crystal & space group & case & experiment & functional & remark & result \\
\hline
ZnTiBr$_6$ & R$\bar{3}$ & - & - & HSE06 hybrid DFT & - & computed minimum direct band gap 2.286 eV \\
Mg$_2$Pb$_5$S$_5$Se$_2$ & Cm & - & - & HSE06 hybrid DFT & - & computed minimum direct band gap 1.327 eV \\
alpha-caesium tetraiodocadmate & P2$_1$/m & - & - & WC & - & computed minimum direct band gap 2.769 eV \\
bismuth oxytelluride (Bi$_2$O$_2$Te) & I4/mmm & +1% uniaxial strain parallel to [110] & - & r2SCAN meta-GGA & doubtful: the gap is so narrow that the bands may be crossed or inverted & computed minimum direct band gap 1.304 eV \\
TlAlPAs & Pmm2 & lattice parameters set to InAlPAs values & - & HSE06 hybrid DFT & - & computed minimum direct band gap 0.887 eV \\
C$_8$H$_9$NO & P$\bar{1}$ & - & - & GW (G0W0@r2SCAN) & - & computed minimum direct band gap 6.048 eV \\
TiPt$_2$Se$_3$Te$_3$ & P31m & (0001) biaxial strain, ε = -1.2% & - & HSE06+D3(BJ) & - & computed minimum direct band gap 0.711 eV \\
Ge2ZrF8 & C2/m & +1% uniaxial strain along [010] & - & revM06 & - & computed minimum direct band gap 7.693 eV \\
trigonal elemental selenium & P3$_1$21 & - & smallest direct gap 1.95 eV (at an unstated temperature), hole mass 1.4 m_e (trigonal, density-of-states) & HSE06+D3 & - & computed minimum direct band gap 2.430 eV; directional harmonic mean hole mass ⟨1/m$_h$*⟩⁻¹ 0.527 m₀; median photon energy of the optical transitions 4.977 eV \\
w-aluminium nitride & - & +1.5% shear deformation between [1$\bar{1}$00] and [11$\bar{2}$0] & unstrained AlN (P63mc): band gap 6.0 eV (direct) & MS2 & - & computed minimum direct band gap 4.621 eV \\
CSi5 & C222 & +4.5% biaxial strain in the (010) plane & - & M05-2X & - & computed minimum direct band gap 2.313 eV \\
SrMg3Ge8O20 & Pm & - & - & HSE06 hybrid DFT & - & computed minimum direct band gap 4.636 eV; median photon energy of the optical transitions 12.42 eV \\